DFT results

DFT-r2SCAN predicts that HfMgO6Y2 (space group R-3) has a cell volume per atom of 12.4 Å³ per atom.
DFT-PBEsol predicts that zinc silicate phase II (at a pressure of 2.5 GPa) has a cell volume per atom of 11.2 Å³ per atom. Experimentally, Zn2SiO4 (R-3) at ambient pressure has a volume of 12.52 Å³/atom (diffraction).